First-principles data

cubic FeMgCaH6 (space group #216), -1.5% biaxial strain in the (110) plane
functional: LDA
volume per atom: 7.7 A^3/atom

hexagonal SiO2 (silicon(IV) oxide) (space group #179), +0.75% uniaxial strain along [0001]
functional: non-SCC DFTB (tight binding)
volume per atom: 17.3 A^3/atom
experiment: unstrained SiO2 (P3221): volume = 12.56 Å³/atom (diffraction)

rock-salt gallium monophosphide, at 1.5 GPa
functional: GFN1-xTB (tight binding)
volume per atom: 18.3 A^3/atom
experiment: GaP (F-43m) at ambient pressure: volume = 20.24 Å³/atom (diffraction)

willemite-II trisilicon tetranitride
functional: SevenNet-l3i5+D3(BJ) (machine-learned potential)
volume per atom: 9.6 A^3/atom
experiment: Si3N4 (P63/m): volume = 10.39 Å³/atom (150 K, diffraction)

hcp copper (space group #194), -1.6% biaxial strain in the (0001) plane
functional: SevenNet-0 (machine-learned potential)
volume per atom: 11.6 A^3/atom
experiment: unstrained Cu (Fm-3m): volume = 11.81 Å³/atom (diffraction)

cubic FeSi (iron monosilicide) (space group #225)
functional: PBE
remark: not the ground state
volume per atom: 13.1 A^3/atom

trigonal PbSiGe2 (space group #156)
functional: PET-OMAD-S (machine-learned potential)
volume per atom: 26.0 A^3/atom

orthorhombic Sn8AuSb (space group #21)
functional: PET-OMat-S (machine-learned potential)
volume per atom: 28.2 A^3/atom

rhombohedral In4PAs3 (space group #160), +1.5% biaxial strain in the (0001) plane
functional: PET-OMat-S (machine-learned potential)
volume per atom: 29.5 A^3/atom

HT-clinoenstatite magnesium metasilicate, at 2.5 GPa
functional: r²SCAN
volume per atom: 10.5 A^3/atom
experiment: MgSiO3 (Pbca) at ambient pressure: volume = 10.42 Å³/atom (diffraction)

monoclinic GeC5Si2 (space group #8), +2% uniaxial strain along [100]
functional: r²SCAN
volume per atom: 9.6 A^3/atom

zinc-blende InAs (space group F-43m), -2% uniaxial strain along [001]
functional: PBEsol
volume per atom: 28.0 A^3/atom
experiment: unstrained InAs (F-43m): volume = 27.79 Å³/atom (diffraction)